Q: What does rev-vdW-DF2 give for Zr3TiSe8 [R-3m]?
A: The average volume per atom is 25.1 Å³/atom.

Task: estimate the DFT-PBEsol result for NaClF2 [R-3m, no. 166].
Answer: average volume per atom 17.1 Å³/atom

Task: estimate the rigid-ion Morse (force field) result for Ca4ZnO5 [I4, no. 79].
Answer: average volume per atom 12.8 Å³/atom

Q: What does DFT-r2SCAN give for CuAlSSe [Cc, no. 9]?
A: The average volume per atom is 19.9 Å³/atom.

Q: What does DFT-PBEsol give for Al4InP3Sb2 [Imm2, no. 44]?
A: The average volume per atom is 24.7 Å³/atom.

Task: estimate the r²SCAN+rVV10 result for Ti3Fe5RuSi3 [Imm2, no. 44].
Answer: average volume per atom 11.5 Å³/atom

Experimentally, SiO2 (P41212) has a volume of 14.40 Å³/atom (338 K, diffraction).
Q: What does PET-MAD-S 1.6+D3(BJ) (machine-learned potential) give for α-cristobalite SiO2 [P41212]?
A: The average volume per atom is 13.7 Å³/atom.

Measurements on SrSe (Fm-3m) find a volume of 30.23 Å³/atom (diffraction).
Q: What does DFT-r2SCAN give for NaCl-type strontium selenide?
A: The average volume per atom is 30.9 Å³/atom.